{"formula": "BaMgSe2", "sg": "Cmcm", "xc": "SevenNet-l3i5 (machine-learned potential)", "softest optical mode frequency at q = 0 (negative if unstable) [cm^-1]": -35.34}
{"formula": "wurtzite CdTe", "case": "uniaxial [0001] strain of +1%", "xc": "sX-LDA", "computed VBM–CBM gap [eV]": 1.31, "observed": "CdTe (P63mc): band gap = 1.47 eV (film, UV-Vis absorption)"}
{"formula": "Ge7Si3", "sg": "Imm2", "xc": "LDA", "formation energy [eV atom⁻¹]": 0.01}
{"formula": "YCo₄Ga", "sg": "F4̄3m, no. 216", "case": "uniaxial ε_[001] = -3%, ε_⊥ = 0", "xc": "rMS-RPBEl", "net spin moment [Bohr magnetons per atom]": 0.71, "observed": "unstrained YCo4Ga (alloy, P6/mmm): saturation moment per atom = 0.7167 μB (4 K, magnetisation to 9 T)"}
{"formula": "KAg₃HfSe₄", "sg": "P4̄3m, no. 215", "xc": "PBEsol+SOC", "V/N [Å³ per atom]": 28.8}
{"formula": "Al₂AsSbO₈", "sg": "Cmmm, no. 65", "xc": "r2SCAN+rVV10", "CBM effective mass [m0]": 0.32}
{"formula": "B2 PdCu", "sg": "Pm-3m", "case": "at 4 GPa", "xc": "HSE06", "remark": "without LO-TO splitting", "top zone-centre optical mode [cm^-1]": 219}
{"formula": "Ag₃AlGa₂O₆", "sg": "C2/m, no. 12", "xc": "r2SCAN", "direction-averaged optical dielectric constant": 5.476, "directionally averaged long-wavelength refractive index": 2.340}